1. PbSn4O9 (space group C2): HSE12s computed band-gap energy 4.0 eV
2. Cd2Ge3O8 (space group C2/m), -2.4% uniaxial strain along [100]: DFT (r2SCAN) computed band-gap energy 2.4 eV
3. tetragonal Al8Ru2Ni3Rh3 (space group P4/mmm), +1% biaxial strain in the (001) plane: hybrid DFT (HSE06) computed band-gap energy 0.0 eV
4. tetragonal ZnCu2CrN (space group P4/mmm), -1.5% biaxial strain in the (001) plane: hybrid DFT (HSE06) computed band-gap energy 0.0 eV
5. C9H5N (space group P-1): DSH (remark: doubtful: the k-mesh, or the interpolation on it, may be too coarse) computed band-gap energy 4.9 eV
6. tetragonal In3Ag4SbO4S4 (space group I4mm): hybrid DFT (HSE06) computed band-gap energy 0.0 eV
7. triclinic C4H6O2S2 (space group P-1): DFT-LDA computed band-gap energy 2.2 eV
8. Mo4Rh8Co3Ir (space group Cm): DFT (r2SCAN) computed band-gap energy 0.0 eV
9. monoclinic Rb2Cs2TeSe (space group C2/c), Imm2 order: DFT (PBEsol) (remark: doubtful: it relaxed to a cell whose proportions differ from the given one's by over 8%) computed band-gap energy 1.9 eV
10. CoAu4Cu3 (space group Pmmm): hybrid DFT (HSE06) (remark: doubtful: the cell isn't fully relaxed) computed band-gap energy 0.0 eV
11. monoclinic C5H8Te3 (space group C2/c), at 2 GPa: HISS+SOC computed band-gap energy 1.3 eV
12. RbCN (space group Pmmn): hybrid DFT (HSE06) computed band-gap energy 6.9 eV
13. CO2 (space group Pnma), at 3 GPa: rev-vdW-DF2 (remark: doubtful: the pseudopotential, basis or grid may have caused an error) computed band-gap energy 6.9 eV
14. HgInGa4S8 (space group P-42m): hybrid DFT (HSE06) computed band-gap energy 0.0 eV
15. In3Al3As4P2 (space group Cm): r2SCAN-L computed band-gap energy 1.2 eV
16. trigonal La2CaSe3 (space group P-3m1): hybrid DFT (HSE06) computed band-gap energy 0.0 eV
17. orthorhombic NiSc2Si4 (space group Ibam): BLYP computed band-gap energy 0.0 eV
18. orthorhombic CrCu2SiSe4 (space group Pmn21): vdW-DF2 computed band-gap energy 0.0 eV
19. rhombohedral BiNiO3 (bismuth nickelate) (space group R3c), +2% uniaxial strain along [0001]: hybrid DFT (HSE06) computed band-gap energy 0.0 eV [lab value: unstrained BiNiO3 (triclinic distorted perovskite, P-1): band gap 1.1 eV (powder, soft X-ray emission and absorption)]
20. wurtzite zinc telluride (space group P63mc), +1.5% biaxial strain in the (11-20) plane: hybrid DFT (HSE06) computed band-gap energy 2.0 eV [lab value: ZnTe (P63mc): band gap 2.3 eV (nanostructure, micro-photoluminescence of single nanowires at room temperature)]
21. triclinic RhCoW2 (space group P1), P1 order with 50% unlike pairs: r2SCAN+rVV10 computed band-gap energy 0.0 eV
22. ε-Bi2O3 (space group Pccn), -1.2% biaxial strain in the (001) plane: HSE12 computed band-gap energy 3.5 eV [lab value: Bi2O3 (phase not stated): band gap 2.8 eV (n-type)]
23. LiAuBr2 (space group R-3m): rVV10 computed band-gap energy 2.5 eV
24. IrSiP (space group Pmn21), +1.5% biaxial strain in the (010) plane: optB88-vdW (remark: doubtful: the gap is so narrow that the bands may be crossed or inverted) computed band-gap energy 0.1 eV